pentavanadium octasulfide (V5S8) (C2/m)
functional: r2SCAN
density of states within about 0.4 eV of the Fermi level: 0.498 states/eV per atom
spin polarisation near the Fermi level: 17.62 %
largest spin moment on one atom: 1.698 μB
expt.: ordered moment = 1.5 μB (for V, neutron diffraction)

Zr2Fe3Si (P63/mmc)
functional: WC
density of states within about 0.4 eV of the Fermi level: 0.707 states/eV per atom
spin polarisation near the Fermi level: -13.78 %
largest spin moment on one atom: 1.511 μB

MgLaAg2 intermetallic (P63/mmc), Au at the Ag position, 1 in 16
functional: PBEsol
density of states within about 0.4 eV of the Fermi level: 0.704 states/eV per atom

4H-niobium diselenide (P-6m2), Si at the Se position (site 4 of 4), 12.5% Si
functional: HSE06+D3(BJ)
density of states within about 0.4 eV of the Fermi level: 0.470 states/eV per atom